| Compound | Symmetry | System | Method | Remark | Result | experiment |
|---|---|---|---|---|---|---|
| Mn2N | P63/mmc, no. 194 | P = 4 GPa | HISS | - | lowest optical phonon at the zone centre (negative if imaginary) 147.4 cm⁻¹ | - |
| V10InGa | C2/m | +2% biaxial strain in the (100) plane | PBEsol | without LO-TO splitting | top optical phonon 337 cm⁻¹ | - |
| Ti2Zr4N3 | Cm, no. 8 | - | LAK | - | density of states within about 0.2 eV of the Fermi level 0.483 states/eV per atom | - |
| L12 TiCo3 | - | +1.5% isotropic strain within the (001) plane | SOGGA | - | volume 11.2 Å³ per atom | unstrained TiCo3 (Pm-3m): volume = 11.38 Å³/atom (diffraction) |
| Al2TeSe4 | I4/m, no. 87 | -2% uniaxial deformation along [110] | r²SCAN | - | lowest optical phonon at the zone centre (negative if imaginary) 90.98 cm⁻¹; mean electronic relative permittivity 7.744; long-wavelength refractive index (mean over directions) 2.783 | - |
| Ba4NaCuO6 | C2/m, no. 12 | - | HSE06 | - | bulk modulus 73 GPa | - |
| ZrAuAl | F-43m, no. 216 | - | PBEsol | - | energy of formation -0.60 eV per atom | - |
| ScPd5Al4 | P4/mmm, no. 123 | - | PBEsol | - | density of states within about 0.2 eV of the Fermi level 0.431 states/eV per atom | - |
| Na2HgSe2 | I4/mmm, no. 139 | - | DD-RSH-CAM | - | computed band gap 2.84 eV | - |
| SrPdCd4 | P-6m2, no. 187 | same cell size and shape as SrPdAg4 | r2SCAN+SOC | - | density of states within about 0.2 eV of the Fermi level 0.496 states/eV per atom | - |
| BeZn4Se5 | I-4, no. 82 | - | DD-r2SCANH | - | computed smallest direct gap 3.327 eV | - |
| gamma-MoC | - | +2% (0001) biaxial strain, out-of-plane dimension fixed | PET-OMAD-S (machine-learned potential) | - | energy relative to the unstrained cell 17.63 meV/atom; mean in-plane stress, positive in tension 13.36 GPa | - |
| Hf2AuAg3 | P4mm, no. 99 | - | HSEsol | - | computed band gap 0.00 eV | - |
| MgCdZn3S5 | R3m | - | BEEF-vdW | - | volume 22.2 Å³ per atom | - |
| Be2AsP7 | P1 | - | PBEsol | - | elastic Debye temperature 468.8 K | - |
| Rb3LuBr4Cl2 | P-1 | - | PET-OMat-S+D3(BJ) (machine-learned potential) | - | volume 36.7 Å³ per atom | - |
| VB3 | R-3m, no. 166 | - | PBEsol | - | volume 8.2 Å³ per atom | - |
| Mn3HgTe4 | P1, no. 1 | +1.5% uniaxial deformation along [010] | r²SCAN | - | volume 32.6 Å³ per atom | - |
| Cd6SSeTe4 | P3m1 | - | MN15 | - | computed smallest direct gap 2.010 eV | - |
| kesterite Ag2ZnSnTe4 | - | - | HSE06 | - | volume 32.4 Å³ per atom | - |
| Al3BSb4 | Pmm2, no. 25 | - | HSE06 | - | density 4.586 g/cm³; mean distance to the nearest neighbour 2.482 Å; lattice constant a 4.164 Å; lattice constant b 8.415 Å; lattice constant c 5.982 Å; mean distance from the Sb site to its first shell of neighbours 2.528 Å | - |
| VRh2Cu | Ama2, no. 40 | same cell size and shape as VRh2Pt | r²SCAN | - | mean distance to the nearest neighbour 2.623 Å; mean distance from the Cu site to its 12 nearest neighbours 2.685 Å | - |
| NbAl | Cm, no. 8 | - | BEEF-vdW | - | energy of formation -0.26 eV per atom | - |
| Heusler Co2MnGa | Fm-3m | +4.5% uniaxial strain along [111], other dimensions held | PBEsol+DMFT | - | largest lasting moment of a d shell in the paramagnet 3.391 μB; largest instantaneous moment of a d shell 3.583 μB | - |
| 4Hb-TaS2 | - | -2.25% (11-20) biaxial strain, out-of-plane dimension fixed | rVV10 | without LO-TO splitting | top optical phonon 386 cm⁻¹ | unstrained TaS2 (2H, P63/mmc): highest zone-centre phonon = 404 cm⁻¹ (single crystal, 300 K, Raman spectroscopy) |
| ScSb2O4Cl | P4/mmm, no. 123 | - | HSE06 | - | computed band gap 1.91 eV | - |
| YZrLi2 | Fm-3m, no. 225 | - | TM | - | volume 21.6 Å³ per atom | - |
| Hf2MoCu | P4/mmm, no. 123 | - | HSE06 | - | density of states within about 0.2 eV of the Fermi level 0.683 states/eV per atom; mean Fermi velocity 4.863 10⁵ m/s | - |
| Ta6MoW3 | Amm2 | - | PET-MAD-S 1.6 (machine-learned potential) | - | shear modulus (Hill average) 60.34 GPa; Young's modulus (Hill average) 161.8 GPa; Poisson's ratio (Hill average) 0.340; longitudinal speed of sound in a polycrystal 3.848 km/s; transverse speed of sound in a polycrystal 1.893 km/s; elastic Debye temperature 245.7 K | - |
| SrCl4 | P-1, no. 2 | - | PBEsol | - | lowest optical phonon at the zone centre (negative if imaginary) 38.89 cm⁻¹; mean electronic relative permittivity 3.554; long-wavelength refractive index (mean over directions) 1.885 | - |
| MgHgSi2As4 | I-4, no. 82 | - | r²SCAN | - | computed band gap 1.14 eV | - |
| Cd3Al2Te6 | R3, no. 146 | - | r²SCAN | - | lowest optical phonon at the zone centre (negative if imaginary) 36.76 cm⁻¹; mean electronic relative permittivity 6.869; long-wavelength refractive index (mean over directions) 2.621 | - |